First-principles data

formula & space group & functional & remark & formation energy per atom [eV per atom] & measured \\
\hline
UTi2O6 & C2/m & DFT-r2SCAN & - & -3.51 & formation enthalpy = -2978 kJ/mol (for the composition U₀.₉₇Ti₂.₀₃O₆, at 298 K, by oxide melt solution calorimetry) \\
W$_{3}$ZrSi$_{2}$ & Fmm2, orthorhombic & DFT-r2SCAN & - & -0.25 & - \\
Co3Ga2In2 & R-3m & DFT-PBEsol & - & -0.05 & - \\
Hg$_{4}$Cd$_{3}$SSe$_{6}$ & Cm, monoclinic & MS0 & doubtful: it includes the strain energy of another functional's geometry & -0.39 & - \\
Ca2Sc3O6 & C2/m & DFT (LDA) & doubtful: it includes the strain energy of another functional's geometry & -3.62 & - \\
MoZr$_{4}$HfSi$_{4}$ & P4/m, tetragonal & DFT (LDA) & doubtful: it includes the strain energy of another functional's geometry & -0.90 & - \\
SnGaY & P6/mmm, hexagonal & AM05 & - & -0.45 & - \\
InAg2Sn4 & C2/m & DFT-HSE06 & - & 0.11 & - \\